LDA predicts that C1 Pb1 Si1 Sn1 (P3m1) (remark: doubtful) has a density of states within about 0.2 eV of the Fermi level of 0.309 states/eV per atom. HSE06@PBE predicts that BrF3 (Cmc21) (+3% uniaxial strain along [001], other dimensions held) has a calculated smallest direct gap of 4.283 eV. PBE gives Cr1 Fe3 O6 (R3) (-1% biaxial strain in the (0001) plane) a strain normal to the (0001) plane of 0.913 %. Measurements on unstrained Ir1 Ti3 (Pm-3n) find a band gap of 0 eV (a metal, no gap). r2SCAN predicts that Ir1 Ti3 (Pm-3n) (on the lattice of Ti3Hg) has a calculated band gap of 0.0 eV. MACE-MPA-0 (machine-learned potential) predicts that CoNiB (Ima2) (-1.5% biaxial strain in the (001) plane, other dimensions held) has an energy relative to the unstrained cell of 6.869 meV/atom and a mean in-plane stress, positive in tension of -8.744 GPa. LDA predicts that PtInPb (Imma) (on the lattice of PtCdPb) has a mean distance to the nearest neighbour of 2.795 Å and a mean distance from the In site to its 4 nearest neighbours of 2.748 Å. SevenNet-l3i5 (machine-learned potential) gives Ge1 O8 Si2 Sn1 (Imm2) (-1.2% biaxial strain in the (100) plane) a volume of 9 Å³ per atom. PET-OMat-S (machine-learned potential) gives Al3PAs2 (I-4m2) (+2.4% uniaxial strain along [001]) an energy relative to the unstrained cell of 3.160 meV/atom and a uniaxial stress, positive in tension of 1.921 GPa.